{"compound": "Nb1 Rb3 S3 Te1", "space_group": "P1", "method": "DD-RSH-CAM with spin-orbit coupling", "calculated excess of the least direct gap over the band gap by DD-RSH-CAM [eV]": 0.00}
{"compound": "Mo2 Ta1 W2", "space_group": "R3̄m", "system": "(011̄5) face", "method": "r2SCAN", "work function [eV]": 4.66}
{"compound": "GaBAs2", "space_group": "Pna21", "system": "(010) surface", "method": "r2SCAN", "ionization potential [eV]": 5.09}
{"compound": "Be1 O2 Rb2", "space_group": "P2₁/c", "method": "r2SCAN", "density [g/cm³]": 3.88, "energy above competing phases [meV/atom]": 25, "cohesive energy [eV/atom]": 4.13}
{"compound": "Cs2 Mg1 Si1 Te4", "space_group": "I4̄2m", "method": "r²SCAN+rVV10", "shear modulus [GPa]": 11, "Young's modulus [GPa]": 27}
{"compound": "inverse spinel magnesium orthotitanate", "space_group": "Imma", "method": "DD-r²SCANH", "calculated band gap [eV]": 5.50}
{"compound": "As6 Co1 O24 Zr4", "space_group": "Pc", "method": "r²SCAN+U", "density [g/cm³]": 3.82, "energy above competing phases [meV/atom]": 13}
{"compound": "As1 La1 Se4 Sr4", "space_group": "P4₂/m", "system": "(1 2 0) face", "method": "r²SCAN+rVV10", "surface energy [J/m²]": 0.55}
{"compound": "Li3Zn4NbS8", "space_group": "P-4", "system": "(103) surface", "method": "r2SCAN", "surface energy [J/m²]": 0.47}
{"compound": "1T-vanadium diselenide", "space_group": "P3̄m1", "method": "r2SCAN", "volume [Å³ per atom]": 21.6}
{"compound": "O7 Ti1 V2", "space_group": "Pa3̄", "method": "r²SCAN+U", "volume [Å³ per atom]": 15.8}
{"compound": "Ag1 Bi2 O6 P1", "space_group": "P2₁", "method": "G0W0 with spin-orbit coupling", "calculated band gap [eV]": 3.89}
{"compound": "Ge4 Ti5", "space_group": "Pnma", "method": "PBEsol", "formation energy [eV per atom]": -0.77}
{"compound": "BaAg2GeS4", "space_group": "I222", "lab value": "BaAg2GeS4 (tetragonal, I-42m): density 4.898 g/cm³ (calculated from X-ray cell)", "method": "r²SCAN+rVV10", "density [g/cm³]": 4.93, "cohesive energy [eV/atom]": 4.05}
{"compound": "Ga9 Rh3 Sc2", "space_group": "C2/c", "system": "(0 2 3) face", "method": "r2SCAN", "surface energy [J/m²]": 1.49}
{"compound": "O40 Pd1 Sn4 Ti15", "space_group": "P1̄", "method": "r²SCANh", "volume [Å³ per atom]": 10.7}
{"compound": "Be2 Mo1", "space_group": "P6₃/mmc", "system": "(0001) face", "method": "r2SCAN", "surface energy [J/m²]": 2.99}
{"compound": "NiAu7In", "space_group": "Cm", "method": "r2SCAN", "density [g/cm³]": 16.72, "energy above competing phases [meV/atom]": 51, "cohesive energy [eV/atom]": 3.46, "states at Fermi level [per eV per atom]": 0.34}
{"compound": "magnesium antimonate", "space_group": "P3̄1m", "lab value": "MgSb2O6 (P42/mnm): formation enthalpy -1.996 eV per atom (at 298 K, from the Gibbs energy and entropy)", "method": "r2SCAN", "formation energy [eV per atom]": -1.88}
{"compound": "Si2 Ta3 W1", "space_group": "Fmm2", "system": "(1 3 1) face", "method": "r2SCAN", "surface energy [J/m²]": 2.66}
{"compound": "Mg2 Ni3 Si1", "space_group": "P4₁32", "method": "r2SCAN", "bulk modulus [GPa]": 139}
{"compound": "Ba2 Cu1 In1 S4", "space_group": "I4̄", "method": "HSE06", "calculated band gap [eV]": 2.15}
{"compound": "ordered Cd₀.₅Zn₀.₅O", "space_group": "P3m1", "system": "neutral vacancy on the O sublattice", "method": "r2SCAN", "change of the net moment by a vacancy [μB]": 0.00}
{"compound": "Au7 Cu11 Si2", "space_group": "Cm", "system": "(1 1 1) face", "method": "r2SCAN", "surface energy [J/m²]": 1.20}
{"compound": "Cu1 Ge1 O5 Si1", "space_group": "Pnma", "method": "r²SCAN+U+rVV10", "net magnetic moment [μB per atom]": 0.00}
{"compound": "C5 Hf2 Ta4", "space_group": "R3̄m", "method": "r2SCAN", "bulk modulus [GPa]": 285}
{"compound": "Al4 Bi1 Ga1 O12 Sc2", "space_group": "Pmmn", "system": "no spin", "method": "r2SCAN", "density [g/cm³]": 5.74, "cohesive energy [eV/atom]": 6.05}
{"compound": "chalcopyrite BeSnP₂", "method": "r²SCAN+rVV10", "density [g/cm³]": 3.99, "energy above competing phases [meV/atom]": 0, "cohesive energy [eV/atom]": 3.91}
{"compound": "Ag1 Te2 Ti1", "space_group": "P3̄m1", "method": "r2SCAN", "formation energy [eV per atom]": -0.51}
{"compound": "Cu2 S2 Se1 Sn1", "space_group": "Cmc2₁", "method": "the study of doping limits (r²SCAN, against HSE06's band edges)", "n-type doping limit below the conduction-band bottom [eV]": -0.18, "p-type doping limit above the valence-band top [eV]": -0.45}
{"compound": "Al2 Mo1 Os3", "space_group": "P3̄m1", "method": "r2SCAN", "net magnetic moment [μB per atom]": 0.00}
{"compound": "L12 Fe₃Ge", "method": "r2SCAN", "calculated band gap [eV]": 0.00}